DFT results

Calculations on CsCl-type NiMn with r2SCAN meta-GGA yield a mean atomic volume of 12.5 A^3/atom. Measurements on it find a volume of 13.23 Å³/atom (diffraction). With GW (G0W0@PBE), we obtain for 2H-SnS2 (P-3m1, no. 164) ((0001) biaxial strain, ε∥ = -3.6%, ε⊥ = 0) a computed smallest valence-to-conduction band gap at the same k-point of 2.746 eV. As measured, unstrained SnS2 (CdI2 type (C6), P-3m1) has a smallest direct gap of 2.88 eV (direct transition, optical absorption). With DFT (PBE), we obtain for monoclinic ordered Sn0.5Ge0.5S0.25Te0.75 (Cm, no. 8) (under biaxial strain of +1% in the (010) plane) a mean atomic volume of 29.2 A^3/atom. Calculations on orthorhombic Pb2Si (Imm2, no. 44) with DFT (PBE) yield a mean atomic volume of 34.9 A^3/atom.